Experimentally, unstrained Ti2N (I41/amd) has a volume of 12.58 Å³/atom (diffraction). At the PET-OMat-S (machine-learned potential) level, delta′-Ti2N (I41/amd) (-3% biaxial strain in the (001) plane) shows a volume of 12.2 Å3/atom.